Computed values

monoclinic Ge2MoSi4Ta2 (space group C2), at 6 GPa / r²SCAN / a-axis lattice constant: 4.719 Å / unit cell dimension b: 8.263 Å / length of lattice vector c: 6.549 Å / D_calc: 9.305 g/cm^3 / average distance from each atom to its closest neighbor: 2.543 Å / minimum first-shell distance around Mo: 2.544 Å
trigonal hafnium tin telluride (HfSnTe4) (space group P-3m1) / r2SCAN+D3(BJ) / a-axis lattice constant: 4.041 Å / length of lattice vector c: 27.05 Å / D_calc: 7.012 g/cm^3 / average distance from each atom to its closest neighbor: 2.912 Å / minimum first-shell distance around Sn: 2.930 Å / longest Sn bond length in the first coordination shell: 2.933 Å
BaAl2O4 (space group P6322), -1.2% uniaxial strain along [0001] / HSE06 / a-axis lattice constant: 5.224 Å / length of lattice vector c: 8.781 Å / D_calc: 4.086 g/cm^3 / average distance from each atom to its closest neighbor: 1.902 Å / minimum first-shell distance around Ba: 2.872 Å / longest Ba bond length in the first coordination shell: 3.016 Å; vs measured: unstrained BaAl2O4 (P63): density = 3.99 g/cm³; unstrained BaAl2O4 (hexagonal P6_322, P6322): a = 5.221, c = 8.79 Å
tetragonal calcium manganese ruthenium silicide (CaMnRuSi2) (space group I-4m2), spin-parallel state / PBEsol / a-axis lattice constant: 3.973 Å / length of lattice vector c: 10.23 Å / D_calc: 5.187 g/cm^3 / average distance from each atom to its closest neighbor: 2.512 Å
trigonal hafnium zirconium nitride (Hf2Zr3N4) (space group P-3m1), ε_biax = -1.5% in the (0001) plane / r²SCAN / a-axis lattice constant: 3.172 Å / length of lattice vector c: 13.36 Å / D_calc: 9.799 g/cm^3 / average distance from each atom to its closest neighbor: 2.252 Å / minimum first-shell distance around Hf: 2.215 Å / longest Hf bond length in the first coordination shell: 2.232 Å
orthorhombic platinum nickel germanide (Pt5NiGe3) (space group Amm2) / r²SCAN / a-axis lattice constant: 3.579 Å / unit cell dimension b: 11.52 Å / length of lattice vector c: 6.526 Å / D_calc: 15.46 g/cm^3 / average distance from each atom to its closest neighbor: 2.451 Å
monoclinic Ta-Mo-W-Al compound TaMo2W3Al2 (space group C2), ε_biax = -1.5% in the (001) plane / r²SCAN / a-axis lattice constant: 6.951 Å / unit cell dimension b: 6.952 Å / length of lattice vector c: 5.058 Å / D_calc: 13.29 g/cm^3 / average distance from each atom to its closest neighbor: 2.546 Å / minimum first-shell distance around Mo: 2.455 Å
hexagonal La-Zn-In compound LaZnIn (space group P6_3mc) / PBEsol / a-axis lattice constant: 4.733 Å / length of lattice vector c: 7.650 Å / D_calc: 7.141 g/cm^3 / average distance from each atom to its closest neighbor: 2.906 Å
tetragonal ordered Mg1.5Zn0.5SnO3 (space group P4mm) / HSE06+D3 / a-axis lattice constant: 3.892 Å / length of lattice vector c: 12.93 Å / D_calc: 3.999 g/cm^3 / average distance from each atom to its closest neighbor: 2.022 Å / minimum first-shell distance around O: 1.948 Å / longest O bond length in the first coordination shell: 2.215 Å
tetragonal silver manganese chloride (Ag2MnCl4) (space group I-4) / HSE06 / a-axis lattice constant: 5.834 Å / length of lattice vector c: 12.01 Å / D_calc: 3.352 g/cm^3 / average distance from each atom to its closest neighbor: 2.449 Å
tetragonal ordered CdS0.25Se0.5Te0.25 (space group I-42m) / r²SCAN / a-axis lattice constant: 6.186 Å / length of lattice vector c: 12.34 Å / D_calc: 5.397 g/cm^3 / average distance from each atom to its closest neighbor: 2.620 Å
orthorhombic manganese cobalt boride (MnCo2B4) (space group Immm), spin-parallel state / PBEsol / a-axis lattice constant: 2.898 Å / unit cell dimension b: 2.952 Å / length of lattice vector c: 12.21 Å / D_calc: 6.870 g/cm^3 / average distance from each atom to its closest neighbor: 1.886 Å
tetragonal iron palladium platinum boride (Fe4PdPtB4) (space group P4/m), nonmagnetic calculation / PBEsol / a-axis lattice constant: 5.454 Å / length of lattice vector c: 3.095 Å / D_calc: 10.25 g/cm^3 / average distance from each atom to its closest neighbor: 2.005 Å
trigonal ordered PtS1.5Se0.25Te0.25 (space group P3m1) / r2SCAN+rVV10 / a-axis lattice constant: 3.634 Å / length of lattice vector c: 20.73 Å / D_calc: 8.263 g/cm^3 / average distance from each atom to its closest neighbor: 2.439 Å
orthorhombic As3CuGe2 (space group Imm2) / r²SCAN / a-axis lattice constant: 3.970 Å / unit cell dimension b: 11.83 Å / length of lattice vector c: 5.621 Å / D_calc: 5.453 g/cm^3 / average distance from each atom to its closest neighbor: 2.376 Å
NaAg2AlF6 (space group Fm-3m) / HSE06 / a-axis lattice constant: 8.000 Å / D_calc: 4.925 g/cm^3 / average distance from each atom to its closest neighbor: 2.050 Å
triclinic C7H3ClN2O2 (space group P-1), at 3 GPa / r2SCAN+D3(BJ) / a-axis lattice constant: 6.811 Å / unit cell dimension b: 6.869 Å / length of lattice vector c: 7.482 Å / D_calc: 1.934 g/cm^3 / average distance from each atom to its closest neighbor: 1.220 Å / minimum first-shell distance around H: 1.077 Å; vs measured: C7H3ClN2O2 (P-1): a = 7.226, b = 7.761, c = 7.797 Å (single crystal, 294 K, single-crystal X-ray diffraction, on the paper's own axes)
AlB2-type B2Hf (space group P6/mmm), under uniaxial strain of +3% in the [1-100] direction / r²SCAN / a-axis lattice constant: 3.203 Å / length of lattice vector c: 3.452 Å / D_calc: 11.01 g/cm^3 / average distance from each atom to its closest neighbor: 2.047 Å / minimum first-shell distance around B: 1.815 Å / longest B bond length in the first coordination shell: 1.874 Å; vs measured: unstrained B2Hf (C32, P6/mmm): a = 3.14, c = 3.47 Å; unstrained B2Hf (hexagonal, P6/mmm): density = 11.2 g/cm³ (theoretical density)
Sn2Ge2SeSTe2 (space group Pm), at 1 GPa / HSE06 / a-axis lattice constant: 7.176 Å / unit cell dimension b: 4.144 Å / length of lattice vector c: 7.506 Å / D_calc: 5.880 g/cm^3 / average distance from each atom to its closest neighbor: 2.770 Å / minimum first-shell distance around Se: 2.829 Å
RuCu3Al6 (space group P3m1) / r²SCAN / a-axis lattice constant: 4.124 Å / length of lattice vector c: 10.08 Å / D_calc: 5.075 g/cm^3 / average distance from each atom to its closest neighbor: 2.475 Å / minimum first-shell distance around Ru: 2.429 Å / longest Ru bond length in the first coordination shell: 2.835 Å
orthorhombic BTe (space group Fmm2) / r2SCAN+rVV10 / a-axis lattice constant: 3.553 Å / unit cell dimension b: 15.57 Å / length of lattice vector c: 6.139 Å / D_calc: 5.414 g/cm^3 / average distance from each atom to its closest neighbor: 2.006 Å / minimum first-shell distance around Te: 2.302 Å
tetragonal lutetium copper oxide (LuCu2O4) (space group I4_1/a), under uniaxial strain of +2% in the [001] direction / r²SCAN / a-axis lattice constant: 5.542 Å / length of lattice vector c: 9.700 Å / D_calc: 8.161 g/cm^3 / average distance from each atom to its closest neighbor: 1.937 Å / minimum first-shell distance around O: 1.875 Å / longest O bond length in the first coordination shell: 1.915 Å
trigonal Ir-Co-Ni compound IrCo5Ni4 (space group P3m1), at 2.5 GPa / PBEsol / a-axis lattice constant: 2.512 Å / length of lattice vector c: 19.87 Å / D_calc: 11.04 g/cm^3 / average distance from each atom to its closest neighbor: 2.429 Å / minimum first-shell distance around Co: 2.405 Å / longest Co bond length in the first coordination shell: 2.558 Å
AlO3Y perovskite / r²SCAN / a-axis lattice constant: 5.322 Å / unit cell dimension b: 7.376 Å / length of lattice vector c: 5.180 Å / D_calc: 5.353 g/cm^3 / average distance from each atom to its closest neighbor: 1.972 Å / minimum first-shell distance around O: 1.897 Å; vs measured: a = 3.68 Å (perovskite, pseudocubic one-formula cell, on the paper's own axes), density = 5.35 g/cm³ (orthorhombic perovskite)